At the r²SCAN level, RhCu2Al6 (C2/m) (at 15 GPa) shows a calculated energy gap of 0.00 eV. At the GGA-PBEsol level, orthorhombic GeSiO4 (#20) (uniaxial [001] strain of +2%, laterally clamped) shows an average nearest-neighbour interatomic distance of 1.649 Å, a shortest center-to-vertex distance in the O coordination polyhedron of 1.630 Å and a longest center-to-vertex distance in the O coordination polyhedron of 1.742 Å. In experiments on CuAlO2 (R-3m), the bulk modulus is 200 GPa (high-pressure X-ray diffraction). According to MACE-MPA-0 (machine-learned potential), trigonal CuAlO2 (copper aluminum oxide) (#156) has a K_0 of 91 GPa. Experiment gives Cd (hcp (A3), P63/mmc) at ambient pressure a shear modulus of 24.52 GPa. Experiment gives Cd (hcp, P63/mmc) at ambient pressure a Young's modulus of 63 GPa (293 K). At the GGA-PBE level, Cd (Fm-3m) (at 8 GPa) shows a DOS within ~0.2 eV of E_F of 0.370 states/eV per atom, a polycrystalline shear modulus in the Voigt-Reuss-Hill approximation of 7.11 GPa, an E_VRH of 20.74 GPa, a stiffness matrix element C11 of 115.3 GPa, a stiffness matrix element C12 of 69.96 GPa and a stiffness matrix element C44 of 2.38 GPa. At the GGA-PBEsol level, a freestanding sheet of Bi2GaSbTe6 shows a CBM depth below vacuum of 4.82 eV. According to GGA-PBE, orthorhombic Ag3Cu3Sn2 (#38) (+0.5% strain applied along the [010] axis) has a longest center-to-vertex distance in the Sn coordination polyhedron of 3.294 Å and a mean transverse strain ε_trans of -0.176 %. According to GGA-PBE, Pb3Si5 (R3m) has a DOS within ~0.2 eV of E_F of 0.102 states/eV per atom. At the PBE+rVV10L level, a freestanding sheet of InSbTe3 (constrained to the BiSbTe3 lattice) shows a WF of 5.13 eV. According to GGA-PBEsol, rhombohedral Ta2MoCo9 (#166) (+1.6% strain applied along the [0001] axis) has a mean atomic volume of 11.5 Å^3/atom. At the GGA-PBE level, cubic CoFe2O4 (cobalt ferrite) (#227) (under 20 GPa pressure) shows a DOS within ~0.4 eV of E_F of 0.709 states/eV per atom, an electron spin polarization in an energy window around E_F of -88.81 % and a maximum site-projected spin moment of 2.115 μB. At the SevenNet-l3i5 (machine-learned potential) level, trigonal ZrMoN2 (#164) shows a heat of formation of -0.81 eV atom⁻¹. At the TPSS level, cubic Sc4CN3 (#221) shows a mean atomic volume of 11.8 Å^3/atom. According to LDA, monoclinic AlB3N4 (#12) (remark: doubtful: it includes the strain energy of another functional's geometry) has a heat of formation of -1.21 eV atom⁻¹. According to LDA, trigonal Si3CSn2 (#156) (under biaxial strain of +3% in the (0001) plane) has a DOS within ~0.2 eV of E_F of 0.092 states/eV per atom, an energy difference ΔE with respect to the unstrained lattice of 19.09 meV/atom and a mean biaxial stress (tension positive) of 4.998 GPa. At the GGA-PBEsol level, hexagonal LaIr3GeSi (#191) (under biaxial strain of -4.5% in the (0001) plane) shows a DOS within ~0.4 eV of E_F of 0.356 states/eV per atom, an energy difference ΔE with respect to the unstrained lattice of 87.59 meV/atom and a mean biaxial stress (tension positive) of -19.41 GPa. At the r²SCAN level, trigonal Ga3N2P (#156) shows a DOS within ~0.4 eV of E_F of 0.053 states/eV per atom. According to WC, cubic strontium stannate (#221) has a ν (Hill average) of 0.250, a longitudinal wave speed c_L in a polycrystal of 6.689 km s⁻¹, a shear sound speed (polycrystalline) of 3.861 km s⁻¹ and a θ_D^el of 536.8 K. According to GGA-PBE, antiperovskite Na3OI (under biaxial strain of -1.2% in the (001) plane) has an energy difference ΔE with respect to the unstrained lattice of 1.263 meV/atom and a mean biaxial stress (tension positive) of -0.761 GPa. At the GW (G₀W₀@PBE) level, monoclinic KH2PO3S (#8) (under biaxial strain of +3% in the (100) plane) shows a calculated energy gap of 7.24 eV. At the GGA-PBEsol level, tetragonal Li4NbO4 (#87) (under 4 GPa pressure) shows a DOS within ~0.2 eV of E_F of 0.029 states/eV per atom. At the MACE-MPA-0 (machine-learned potential) level, rhombohedral Mg2CdZn2Se5 (#160) shows a polycrystalline shear modulus in the Voigt-Reuss-Hill approximation of 18.68 GPa, an E_VRH of 49.59 GPa, a stiffness matrix element C11 of 78.11 GPa, a stiffness matrix element C12 of 35.09 GPa, a stiffness matrix element C13 of 29.32 GPa and a stiffness matrix element C33 of 86.61 GPa. According to r²SCAN, calcite-type strontium carbonate (+1.5% strain applied along the [1-100] axis) (remark: doubtful) has an orientationally averaged effective hole mass (harmonic average) of 2.668 m_0. At the HSE06@PBE level, ZrGeO4 (I41/a) (+0.75% uniaxial strain along [001]) shows a calculated energy gap of 5.97 eV. In experiments on GaN (P63mc), the C44 is 105 GPa (single crystal, 300 K), the Poisson's ratio is 0.23 (wurtzite), the microindentation hardness is 10.2 GPa (wurtzite), the longitudinal speed of sound is 7.8 km/s (from the single-crystal elastic constants), the transverse speed of sound is 4.44 km/s (from the single-crystal elastic constants) and the Debye temperature is 608 K. At the PET-OMat-S+D3(BJ) (machine-learned potential) level, hexagonal gallium nitride shows a stiffness matrix element C44 of 99.99 GPa, a ν (Hill average) of 0.228, an empirically predicted hardness H_V of 17.44 GPa, a longitudinal wave speed c_L in a polycrystal of 7.373 km s⁻¹, a shear sound speed (polycrystalline) of 4.374 km s⁻¹ and a θ_D^el of 638.7 K. At the AM05 level, orthorhombic TaWC2 (#25) shows a DOS within ~0.2 eV of E_F of 0.626 states/eV per atom and a ⟨v_F⟩ of 3.654 10⁵ m/s. According to PET-MAD-S 1.6 (machine-learned potential), tetragonal LiAsSe2 (#123) has a heat of formation of -0.49 eV atom⁻¹. According to AM05, AgCuNiSn (R3m) has a DOS within ~0.2 eV of E_F of 0.414 states/eV per atom. According to r²SCAN, tetragonal CuAuRe2O8 (#82) has a D_calc of 8.046 g cm⁻³, an average nearest-neighbour interatomic distance of 1.844 Å, a cell parameter a of 5.453 Å, a c of 10.56 Å and a mean distance between the copper site and the 8 closest atoms of 2.455 Å. At the GGA-PBEsol level, orthorhombic Cu6AlGe (#25) (+2% biaxial (100) strain at constant perpendicular cell length) shows an average nearest-neighbour interatomic distance of 2.573 Å, a shortest center-to-vertex distance in the Cu coordination polyhedron of 2.566 Å and a longest center-to-vertex distance in the Cu coordination polyhedron of 2.679 Å. According to GGA-PBEsol, corundum-type indium oxide ([1-100], [0001] shear strain component = +3%) has an energy difference ΔE with respect to the unstrained lattice of 2.136 meV/atom and a shear stress component of 1.786 GPa. At the GGA-PBEsol level, orthorhombic Nb3MoO8 (#65) shows a DOS within ~0.4 eV of E_F of 0.463 states/eV per atom, an electron spin polarization in an energy window around E_F of 0.34 % and a maximum site-projected spin moment of 0.763 μB. At the GGA-PBEsol level, tetragonal La2PdCuSb4 (#115) ([110], [001] shear strain component = +1.5%) shows an average nearest-neighbour interatomic distance of 2.920 Å, a shortest center-to-vertex distance in the Pd coordination polyhedron of 2.661 Å and a longest center-to-vertex distance in the Pd coordination polyhedron of 2.668 Å.